Simulation summary

- TbMnO3 (Pnma): revPBE volume 11.9 Å³ per atom [experimental value: volume 11.49 Å³/atom (diffraction)]
- rock salt rubidium iodide (Fm-3m, #225): RPBE volume 58.2 Å³ per atom [experimental value: volume 49.21 Å³/atom (diffraction)]
- D022 TaPd3: r²SCAN volume 15.3 Å³ per atom [experimental value: volume 15.01 Å³/atom (diffraction)]
- zirconium tin carbide MAX phase: rev-vdW-DF2 volume 17.9 Å³ per atom
- Cu2MnAl Heusler alloy (Fm-3m): MS2 volume 12.7 Å³ per atom [experimental value: volume 13.17 Å³/atom (diffraction)]
- dysprosium gallium garnet (DGG): PBE0 volume 11.6 Å³ per atom [experimental value: volume 11.65 Å³/atom (300 K, diffraction)]
- Sn4As3 (R-3m): r2SCAN+rVV10 volume 24.9 Å³ per atom [experimental value: volume 24.76 Å³/atom (diffraction)]
- LaIr3 (R-3m, #166): r2SCAN0 volume 18.2 Å³ per atom
- zinc-blende GaN (F-43m): HSE06 volume 11.4 Å³ per atom [experimental value: GaN (P63mc): volume 11.52 Å³/atom (diffraction)]
- Ba3Ho2P4S16 (Pbcn, #60): HSE06+D3 volume 23.6 Å³ per atom [experimental value: volume 24.58 Å³/atom (293 K, diffraction)]
- monticellite (calcium magnesium orthosilicate) (Pnma, #62), structure from r2SCAN relaxation: AFQMC (remark: in a supercell of 28 atoms, carried to the infinite crystal by the RPA) volume 12.2 Å³ per atom [experimental value: volume 12.24 Å³/atom (diffraction)]
- CrS (C2/c): r2SCAN+rVV10 volume 16.3 Å³ per atom [experimental value: CrS (P63/mmc): volume 14.81 Å³/atom (diffraction)]
- antifluorite disodium sulfide: rev-vdW-DF2 volume 23.1 Å³ per atom [experimental value: volume 23.39 Å³/atom (diffraction)]
- CsDyZnTe3 (Cmcm, #63): rVV10 volume 36.4 Å³ per atom [experimental value: volume 35.46 Å³/atom (153 K, diffraction)]
- double perovskite tricalcium tungstate: r²SCAN volume 12.8 Å³ per atom [experimental value: volume 12.91 Å³/atom (diffraction)]
- NbFeSb (F-43m): vdW-DF2 volume 19.0 Å³ per atom
- α-bismuth orthotantalate: r2SCANh volume 13.8 Å³ per atom [experimental value: volume 13.72 Å³/atom (diffraction)]
- Co2VGa (Fm-3m): optB86b-vdW volume 11.7 Å³ per atom [experimental value: volume 12.08 Å³/atom (diffraction)]
- IrGe (Pnma, #62): r²SCAN volume 15.7 Å³ per atom [experimental value: volume 15.37 Å³/atom (diffraction)]
- cubic ZrO2 (Fm-3m): LDA volume 10.6 Å³ per atom [experimental value: volume 11.34 Å³/atom (diffraction)]
- wurtzite copper(I) hydride: PBEsol, at 300 K with vibrations, on the crystal relaxed again in that volume 8.0 Å³ per atom [experimental value: volume 8.36 Å³/atom (diffraction)]
- cerussite (lead(II) carbonate): revPBE+D3 (remark: D3 may have made this false) volume 14.3 Å³ per atom [experimental value: volume 13.54 Å³/atom (diffraction)]
- otavite (cadmium(II) carbonate): revTPSS volume 11.7 Å³ per atom [experimental value: volume 11.39 Å³/atom (diffraction)]
- cubic caesium silver antimony chloride: BLYP volume 34.2 Å³ per atom [experimental value: volume 30.32 Å³/atom (213 K, diffraction)]